DFT-r2SCAN gives Ta2WMoAl12 [Pmmm] (+4.5% shear strain between [001] and [010]) (remark: doubtful) a density of states within about 0.4 eV of the Fermi energy of 0.351 states/eV per atom.
DFT-PBE gives Mg2PCl [P-6m2] (remark: doubtful) a directional harmonic mean hole mass ⟨1/mh*⟩⁻¹ of 0.649 m₀.
MACE-MPA-0 (machine-learned potential) predicts that tetragonal Be12Ti (ε_biax = +2.25% in the (100) plane) has a volume of 9 Å^3/atom.
DFT-PBEsol predicts that WHf2SiO8 [Imm2] has a volume of 11 Å^3/atom.
DFT-r2SCAN predicts that Au4P4PbSn [Amm2] has a density of states within about 0.2 eV of the Fermi energy of 0.330 states/eV per atom.
DFT-r2SCAN gives Ti [P6/mmm] (remark: without LO-TO splitting) an ω_max(Γ) of 236 cm^-1.
rVV10 predicts that AlB3N4 [C2/m] (ε_biax = -1% in the (001) plane) (remark: doubtful: the cell may not be fully relaxed) has an electron band mass of 0.91 m₀.
DFT (LDA) predicts that Ge2N4Si [P2_1/m] (ε_biax = +2.4% in the (001) plane) has a unit-cell edge length a of 8.022 Å, a lattice constant b of 3.077 Å, a unit-cell parameter c of 7.800 Å, a theoretical density of 4.597 g cm⁻³, an average nearest-neighbor distance of 1.781 Å and a minimum first-shell distance around Ge of 1.830 Å.
PW91 predicts that Nb4C2PS [P-6m2] (+2.4% biaxial strain in the (0001) plane) has a computed E_gap of 0.0 eV.
optB86b-vdW predicts that A15 Mo3Os [Pm-3n] (ε_biax = +2.4% in the (001) plane) has a volume of 16 Å^3/atom. When unstrained Mo3Os (Pm-3n) is measured, the volume is 15.33 Å³/atom (diffraction).
DFT-PBEsol gives InGaSe2 [I222] (remark: doubtful: the gap is so narrow that the bands may be crossed or inverted) a computed E_gap of 0.1 eV.
DFT-PBE gives chalcopyrite CuAlSe2 [I-42d] a theoretical density of 4.623 g cm⁻³, an average nearest-neighbor distance of 2.435 Å, a unit-cell edge length a of 5.656 Å, a unit-cell parameter c of 11.16 Å and an average distance from the Se site to its 4 nearest neighbors of 2.438 Å. In experiments on it, the density is 4.69 g/cm³ (chalcopyrite, 298 K) and a = 5.617, c = 10.92 Å (chalcopyrite, 298 K).
DFT-PBEsol gives S2Zr [P2_1/c] a directional harmonic mean hole mass ⟨1/mh*⟩⁻¹ of 0.434 m₀.
rigid-ion Morse (force field) gives Ge2MgO6Zn [R3] ([0001] axis strained uniaxially by +1.6%) an E_strained − E_unstrained of 2.194 meV atom⁻¹ and a uniaxial stress (tension positive) of 4.410 GPa.
DFT (LDA) predicts that fluorite-type CoSi2 [Fm-3m] (+1% uniaxial strain along [111], other dimensions held) has a lowest Γ-point phonon frequency excluding acoustic modes (imaginary reported as negative) of 341.0 cm^-1.
DFT-PBE predicts that AsCa2Cd2I2Sb [Fmm2] (applied [001]–[100] shear of +2.4%) has an E_strained − E_unstrained of 0.289 meV atom⁻¹ and a shear stress component of 0.100 GPa.